DFT (LDA) predicts that the strontium calcium oxide SrCaO2 [I4_1/amd] (+3% uniaxial strain along [110], other dimensions held) has a calculated minimum direct energy gap of 3.253 eV.
DFT-HSE06 gives MgZn5S5Se [P3m1] (on the lattice of CdZn5S5Se) a calculated minimum direct energy gap of 2.725 eV.
DFT-PBEsol predicts that the scandium silver selenide ScAgSe2 [R3m] (+1.5% uniaxial strain along [0001]) has a calculated minimum direct energy gap of 1.200 eV.
DD-RSH-CAM+SOC predicts that SrZnO2 [R-3m] (+2% biaxial strain in the (10-10) plane) has a calculated minimum direct energy gap of 6.043 eV. Experimentally, SrZnO2 (Pnma) has a band gap of 3.95 eV (nanostructure, optical absorption edge).
r²SCAN0 gives GaB3Sb2As2 [Cm] (remark: doubtful) a calculated minimum direct energy gap of 1.347 eV.
optB88-vdW predicts that the rubidium lanthanum bromide Rb3LaBr6 [C2/m] (on the lattice of Rb3LaCl6) has a calculated minimum direct energy gap of 4.458 eV.
DFT-HSE06 predicts that the calcium tantalum oxide CaTa2O6 [P-31m] has a calculated minimum direct energy gap of 5.352 eV.
DFT-PBEsol gives Y2Se2Te [Immm] a calculated minimum direct energy gap of 1.685 eV.